Within MACE-MPA-0 (machine-learned potential), HfIr8 (I4/mmm) is found to have a compression modulus of 343 GPa.
C8H4P2 (P2_1/c) was studied in rVV10 (remark: doubtful: it relaxed to a cell whose proportions differ from the given one's by over 8%), where its directionally averaged hole effective mass (harmonic mean) equals 1.373 m0.
Within DD-r2SCANH, BiVO4 (Cmcm) is found to have a threshold energy for strong absorption (10 per micrometer) of 4.247 eV, a 589 nm reflectivity of 13.73 %, a real part of the complex refractive index at 589 nm of 2.178, an extinction coefficient κ (λ = 589 nm) of 0.000, a real part of the complex refractive index at 193 nm of 2.638 and an extinction coefficient κ (λ = 193 nm) of 1.191. As measured, BiVO4 (phase not stated) has a refractive index of 2.45 (at 670 nm, mean index).
RbKHfCl6 (I-4) was studied in HLE16 (remark: doubtful), where its directionally averaged hole effective mass (harmonic mean) equals 5.272 m0.
Within optB86b-vdW, α-MnSO4 (ε_biax = -1.2% in the (001) plane) is found to have a calculated band gap of 1.35 eV.
Au2InGaSe2Te2 (C2) was studied in HSE, where its calculated Eg^dir equals 0.181 eV.
Within GGA-PBEsol, K2Au2SeS5 (C2) is found to have a calculated Eg^dir of 1.591 eV.
Within GGA-PBEsol, Ca2FeN2 (C2/m) (remark: not the ground state) is found to have an E_f of -0.82 eV per atom.
TiSe (P-6m2) (in the ZrSe lattice) was studied in DFT-LDA, where its mean density of states in a window of roughly ±0.2 eV centred on EF equals 0.298 states/eV per atom and its mean Fermi velocity ⟨vF⟩ equals 1.907 10⁵ m/s.
Ag2InAsTe4 (I-4) was studied in MS2 (remark: doubtful: it includes the strain energy of another functional's geometry), where its E_f equals -0.02 eV per atom.
Within r2SCAN+D3(BJ), RbAs4N3O6 (P6/mmm) (in the KAs4N3O6 lattice) is found to have a ⟨dNN⟩ of 1.756 Å and an avg. NN distance at the Rb site (12 neighbors) of 3.075 Å.
Cd4Cu2S5O (C2/m) was studied in SOGGA, where its calculated band gap equals 0.00 eV.
Within rev-vdW-DF2, trippkeite CuAs2O4 (ε_biax = +0.75% in the (110) plane) is found to have a magnetic moment of 0.14 Bohr magnetons per atom. Measurements on unstrained CuAs2O4 (tetragonal trippkeite (schafarzikite type), P42/mbc) find a saturation moment per atom of 0.15 μB (1.85 K, SQUID magnetization).
Ag3VF7 (Cm) was studied in GGA-PBEsol, where its avg. NN distance at the V site (6 neighbors) equals 1.850 Å.
TiPt8 (I4/mmm) (-2% [110] uniaxial strain) was studied in GGA-PBEsol, where its calculated band gap equals 0.00 eV.
ZnAl2HfN4 (Pm) was studied in MACE-MPA-0+D3(BJ) (machine-learned potential), where its lowest optical-branch frequency at the BZ center (negative for an imaginary mode) equals 108.1 cm⁻¹.
TaAs (I4_1md) (+2% [100] uniaxial strain) was studied in PET-OMat-S (machine-learned potential), where its volume per atom equals 17.7 Å3/atom.
Within GGA-PBEsol, TmAl2 (Fd-3m) is found to have a volume per atom of 19.6 Å3/atom.
LaIrH6 (R-3m) was studied in r²SCAN, where its C33 equals 121.5 GPa, its C44 equals 39.36 GPa, its largest normal-mode wavenumber at the simulation cell's Brillouin-zone center equals 2158 cm⁻¹, its Poisson's ratio (Hill) equals 0.241, its polycrystalline longitudinal sound velocity equals 4.260 km s⁻¹ and its aggregate shear-wave velocity VS equals 2.490 km s⁻¹.
Ba3Nb2TiO9 (P-3m1) (external pressure of 10 GPa) was studied in r²SCAN, where its volume per atom equals 12.8 Å3/atom.
Within GGA-PBEsol, PrPd2In (Fm-3m) (in the PrAg2In lattice) is found to have a ⟨dNN⟩ of 3.037 Å and an avg. NN distance at the Pd site (8 neighbors) of 3.037 Å.
In5N3P2 (R3m) was studied in GGA-PBEsol, where its volume per atom equals 19.1 Å3/atom.
Cs2TlBr3 (Immm) was studied in vdW-DF2 (remark: doubtful), where its directionally averaged hole effective mass (harmonic mean) equals 1.338 m0.
Within HSE, KSrSb (P4/nmm) is found to have a threshold energy for strong absorption (10 per micrometer) of 2.396 eV, a 589 nm reflectivity of 25.47 %, a real part of the complex refractive index at 589 nm of 3.029, an extinction coefficient κ (λ = 589 nm) of 0.155, a real part of the complex refractive index at 193 nm of 0.745 and an extinction coefficient κ (λ = 193 nm) of 1.352.
Within GGA-PBEsol, CdSe (P6_3/mmc) (C2/m starting geometry) (remark: doubtful: it includes the strain energy of another functional's geometry) is found to have a relative energy E_rel vs. the NiAs-type polymorph of -29.93 meV per atom.
Ga2Br3I3 (P-6) (external pressure of 3 GPa) was studied in rev-vdW-DF2, where its volume per atom equals 31.0 Å3/atom.
NaIn4I5 (R-3m) (ε_biax = +1.2% in the (0001) plane) was studied in PET-OMat-S (machine-learned potential), where its volume per atom equals 42.4 Å3/atom.
ZrSeS (P-4m2) was studied in r²SCAN, where its volume per atom equals 25.2 Å3/atom.
Within HSE, UAl3 (Pm-3m) (+2.25% strain along the [001] axis, no transverse cell relaxation) (remark: not the ground state) is found to have a calculated band gap of 0.00 eV. As measured, unstrained UAl3 (Pm-3m) has a band gap of 0 eV (a metal, no gap).
SnPtTe4 (C2/m) was studied in HSE (remark: doubtful: it includes the strain energy of another functional's geometry), where its E_f equals -0.33 eV per atom.
HfTaSnTe6 (P3m1) (+1.5% [1-100] uniaxial strain) was studied in r2SCAN+D3(BJ), where its average Poisson strain equals -0.399 %.
Nb6WSi (Pm-3) was studied in PBEsol+DMFT, where its largest persistent d-electron local moment in the paramagnet equals 0.065 μ_B, its largest unscreened (instantaneous) d-shell local moment equals 1.727 μ_B and its mass enhancement m*/m equals 1.081.